r²SCAN gives O3-NaVS<sub>2</sub> (space group R-3m, rhombohedral) (remark: doubtful: it includes the strain energy of another functional's geometry) an E<sub>form</sub> of -1.35 eV per atom. LDA predicts that YGaAl2N4 (space group P-42m) has an average electron effective mass of 0.25 m₀. GGA-PBEsol predicts that a sheet of W3MoS8 has a valence band maximum below the vacuum level of 5.77 eV. PET-OMat-S (machine-learned potential) gives NbCrAlC (space group P6<sub>3</sub>mc, hexagonal) an arithmetic mean of the Voigt and Reuss shear moduli of 105.2 GPa, a Young's modulus (Voigt–Reuss–Hill average) of 257.5 GPa, a single-crystal elastic constant C11 of 289.0 GPa, a single-crystal elastic constant C12 of 81.60 GPa, a single-crystal elastic constant C13 of 101.1 GPa and a single-crystal elastic constant C33 of 253.9 GPa. GGA-PBEsol gives Cs<sub>6</sub>CuAgO<sub>2</sub> (space group P-6m2, hexagonal) (biaxially strained by -1.5% in the (0001) plane) an energy difference ΔE with respect to the unstrained lattice of 1.410 meV/atom and an average in-plane stress (σ<sub>xx</sub> + σ<sub>yy</sub>)/2 (tensile > 0) of -0.340 GPa. PBE+D3(BJ) gives orthorhombic ZnSiN<sub>2</sub> (space group Pna2<sub>1</sub>, orthorhombic) (under uniaxial strain of +3% in the [010] direction, other dimensions fixed) an average electron effective mass of 0.32 m₀. r²SCAN predicts that Ga<sub>5</sub>AlN<sub>6</sub> (space group R3, rhombohedral) has an E<sub>form</sub> of -0.85 eV per atom. GGA-PBEsol predicts that ordered Hf<sub>0.5</sub>Zr<sub>0.5</sub>S<sub>2</sub> (space group Pc, monoclinic) has a Zr-site bond length averaged over the 7 nearest neighbours of 2.603 angstrom. r²SCAN predicts that SmMn<sub>2</sub>Si<sub>2</sub> (space group I4/mmm, tetragonal) (biaxially strained by -3% in the (001) plane) has a DOS within ~0.2 eV of E<sub>F</sub> of 1.286 states/eV per atom, a spin polarization near E<sub>F</sub> of 45.79 % and a maximum local spin moment of 5.328 μB. GFN1-xTB (tight binding) predicts that wurtzite AlAs (biaxially strained by +1% in the (0001) plane) has a lowest zone-center optical phonon frequency (negative if imaginary) of 40.83 cm-1. GGA-PBE gives VTaC2 (space group P-6) (at 20 GPa) (remark: doubtful: the average over energy may be far from the value at the Fermi level itself, and can even change the other way) a DOS within ~0.4 eV of E<sub>F</sub> of 0.429 states/eV per atom. mBJ predicts that cubic CaF<sub>2</sub> has a calculated direct gap E<sub>g</sub>,dir of 10.34 eV. When CaF2 (Fm-3m) is measured, the smallest direct gap is 12.1 eV (far-UV reflectance). r²SCAN gives ordered Al<sub>0.5</sub>Ga<sub>0.5</sub> (space group P4/mmm, tetragonal) (P = 8 GPa) (remark: without LO-TO splitting) a highest Γ-point phonon frequency of 293 cm-1. GGA-PBEsol predicts that MoN (space group P6<sub>3</sub>/mmc, hexagonal) has a lattice constant a of 2.831 angstrom, a c-axis lattice parameter of 11.30 angstrom, a density ρ of 9.308 g cm⁻³ and a mean nearest-neighbour (NN) spacing of 2.146 angstrom. Experiment gives MoN (hexagonal) a density of 9.18 g/cm³ (theoretical (full) density). LDA gives an isolated sheet of Sc<sub>6</sub>SSe<sub>4</sub>Te<sub>4</sub> (remark: doubtful) an EA of 5.21 eV. MEAM (force field) predicts that B2 CoAl (P = 3 GPa) has a V/N of 11.5 Å3/atom. GGA-PBEsol gives sphalerite ZnTe a Poisson's ratio (Hill) of 0.293, a polycrystalline longitudinal elastic wave velocity v<sub>l</sub> of 3.807 km/s, a transverse wave speed c<sub>T</sub> in a polycrystalline solid of 2.060 km/s and a Debye temperature (elastic) of 225.9 K. In experiments on it, the Poisson's ratio is 0.31, the longitudinal speed of sound is 3.8 km/s (298 K) and the Debye temperature is 219.3 K (calorimetric, extrapolated to 0 K). GGA-PBEsol predicts that ordered AlAs<sub>0.5</sub>Sb<sub>0.5</sub> (space group Pmn2<sub>1</sub>, orthorhombic) has an E<sub>form</sub> of -0.25 eV per atom. non-SCC DFTB (tight binding) gives β-Si<sub>3</sub>N<sub>4</sub> ((0001) in-plane biaxial strain of +2.4%, no out-of-plane cell relaxation) an energy difference ΔE with respect to the unstrained lattice of 25.43 meV/atom and an average in-plane stress (σ<sub>xx</sub> + σ<sub>yy</sub>)/2 (tensile > 0) of 15.12 GPa. rigid-ion Morse (force field) predicts that MgZnO2 (space group Cm) (+2% biaxial strain in the (010) plane) has an energy difference ΔE with respect to the unstrained lattice of 4.423 meV/atom and an average in-plane stress (σ<sub>xx</sub> + σ<sub>yy</sub>)/2 (tensile > 0) of 3.115 GPa. optB88-vdW predicts that Al4Se3S (space group P3m1) has an average electron effective mass of 0.68 m₀. GGA-PBEsol predicts that Hf<sub>2</sub>ZrSiO<sub>8</sub> (space group Pmm2, orthorhombic) has a V/N of 10.4 Å3/atom. LDA gives CoAg<sub>3</sub>Cu<sub>2</sub> (space group P4mm, tetragonal) (remark: doubtful: it includes the strain energy of another functional's geometry) an E<sub>form</sub> of 0.24 eV per atom. PET-OMAD-S (machine-learned potential) gives YGa<sub>3</sub>N<sub>4</sub> (space group Pm-3m, cubic) an arithmetic mean of the Voigt and Reuss shear moduli of 123.2 GPa, a Young's modulus (Voigt–Reuss–Hill average) of 296.4 GPa, a single-crystal elastic constant C11 of 295.9 GPa, a single-crystal elastic constant C12 of 101.3 GPa and a single-crystal elastic constant C44 of 144.3 GPa.